Calculations on the neutral point defect Ga_In (site 1 of 3) in In5GaP6 (P-4m2) (24-atom supercell, elemental reference states) with DFT-PBEsol yield an energy of formation of -0.29 eV.

With PET-OMat-S (machine-learned potential), we obtain for the point defect Si_Ga in In3GaAs4 (R3m) (1 out of 4) a substitution energy E_sub of 0.97 eV.

Calculations on TiMoCo2Si2 (Pmc21) with PET-OMat-S (machine-learned potential) (remark: without LO-TO splitting) yield a highest phonon wavenumber at q = 0 (without LO–TO splitting) of 460 cm⁻¹.

With PBE+D3(BJ), we obtain for a 2D form of Bi2InSbTe6 (Cm) (1L) (remark: doubtful) an electron affinity (EA) of 4.70 eV.

With HSE03, we obtain for the neutral point defect Mo_i in Mo2S3Te (P3m1) (periodic cell with 24 atoms) (remark: doubtful: the cells may differ in a second way, such as a distortion that only some of them made, so their differences needn't come from the stated change) a calculated energy of the lowest unoccupied state relative to the highest occupied state of 0.000 eV, a total spin magnetic moment of the cell of 0.500 μ_B and a largest atomic spin magnetic moment of 0.140 μ_B.

With MEAM (force field), we obtain for CoFe (R-3m) a mean atomic volume of 11.6 Å3/atom. Experiment gives CoFe (Pm-3m) a volume of 11.66 Å³/atom (diffraction).

With PBE+D3, we obtain for Si4GeC3 (P-43m) (remark: doubtful) an electronic DOS in a window of about ±0.4 eV centered on the Fermi energy of 0.099 states/eV per atom.

With r²SCAN+D3(BJ), we obtain for ZrTiP2Cl2 (Pm) a mean atomic volume of 22.1 Å3/atom.

Calculations on PdZnAl4 (I422) with PET-OMAD-S (machine-learned potential) yield an arithmetic mean of the Voigt and Reuss shear moduli of 30.04 GPa, a modulus of elasticity (Hill average) of 82.04 GPa, a second-order elastic constant C11 of 142.8 GPa, a second-order elastic constant C12 of 82.68 GPa, a second-order elastic constant C13 of 74.05 GPa and a second-order elastic constant C33 of 169.6 GPa.

With revPBE, we obtain for the Cu3Au-type Ni3Pt(111) surface (film thickness 6.3 Å) (remark: doubtful: it includes the strain energy of another functional's geometry) a surface energy σ of 1.60 J/m^2.

With DFT (LDA), we obtain for the neutral point defect V_Zr in zirconium tribromide (P63/mcm) (periodic cell with 24 atoms) (remark: doubtful: the average over energy may be far from the value at the Fermi level itself, and can even change the other way) an electronic DOS in a window of about ±0.4 eV centered on the Fermi energy of 0.026 states/eV per atom.

With DFT-PBE, we obtain for a 2D form of Mo3WSe6Te2 an electron effective mass m* of 0.51 m₀.

With HSE06@PBE, we obtain for the MgBe3O4(010) surface (Cm) (film thickness 7.1 Å) an electron affinity (EA) of 1.64 eV.

With RPBE, we obtain for the point defect Si_Sb in Ni3Sn2Sb2 (C2/m) (10% Si-doped, at a (001) biaxial strain of -1% (ordered structure's axes)) an electronic DOS in a window of about ±0.4 eV centered on the Fermi energy of 0.440 states/eV per atom.

Calculations on t-hafnium dioxide with DFT-PBEsol yield a unit-cell parameter a of 3.552 Å, a lattice parameter c of 5.131 Å, a mass density of 10.80 g/cm³, an avg. NN distance rNN of 2.057 Å and an average bond length from Hf to its 4 closest atoms of 2.057 Å. Measurements on HfO2 (tetragonal, P42/nmc) find a density of 10 g/cm³ (high-temperature form).

With RPBE+D3, we obtain for the sodium nitride(11-20) surface (P6/mmm) (film thickness 6.6 Å) (remark: doubtful) an electronic DOS in a window of about ±0.2 eV centered on the Fermi energy of 0.446 states/eV per atom.